Simulation summary

Crystal & Symmetry & System & Method & Remark & Result & measured \\
\hline
Ag$_7$PbP$_3$S$_{12}$ & P2$_1$/c & - & HSE06, corrected for spin-orbit coupling & it relaxed far from the starting structure & ΔH$_f$ -0.30 eV/atom & - \\
B3 aluminum arsenide & - & - & B3LYP & of the electrons alone, at long wavelengths & refractive index 2.85; optical birefringence 0.000 & refractive index = 3.2 (sphalerite, at 540 nm) \\
Magnéli phase tetravanadium heptoxide & - & DFT+U geometry obtained with the r2SCAN functional & HSE06 & - & calculated band gap E$_g$ 1.56 eV & band gap = 0.15 eV \\
laurite (ruthenium disulfide) & - & at the r²SCAN equilibrium geometry & CAM-B3LYP & - & calculated band gap E$_g$ 4.67 eV & band gap = 1.3 eV (pyrite, indirect, approximate, optical absorption) \\
strontium gallate & P2$_1$/c & - & r2SCAN+rVV10 & - & cohesive energy per atom 5.27 eV/atom & - \\
Ba(IO$_3$)$_2$·H$_2$O & C2/c & - & PBEsol & - & cell parameter a 13.140 Å; unit cell dimension b 7.952 Å; unit-cell parameter c 8.928 Å; β angle 131.48 deg & b = 7.981 Å (single crystal, 295 K, single-crystal X-ray diffraction, on the paper's own axes) \\
alpha-manganese molybdate & C2/m & - & optB88-vdW & in its own antiferromagnetic order & net spin moment 0.00 μ_B/atom & - \\
Sr$_3$Cr$_2$O$_8$ & R-3m & DFT+U geometry obtained with the r2SCAN functional & r2SCAN+U with independent particles and HSE06's gap, at 589 nm & - & refractive index 2.23; optical birefringence 0.136 & - \\
Tl$_2$BiP$_2$S$_7$ & C2/c & - & r2SCAN & - & cell parameter a 23.335 Å; unit cell dimension b 6.758 Å; unit-cell parameter c 18.845 Å; β angle 120.56 deg & - \\
iridium trisilicide & P6$_3$mc & - & LDA & - & net spin moment 0.00 μ_B/atom & - \\
InVO4 & Cmcm & on the r2SCAN structure & B3LYP & - & calculated minimum direct band gap 4.98 eV & - \\
monticellite (calcium magnesium orthosilicate) & - & - & rVV10 & - & ΔH$_f$ -3.13 eV/atom & formation enthalpy = -2253.1 kJ/mol (monticellite, 298 K) \\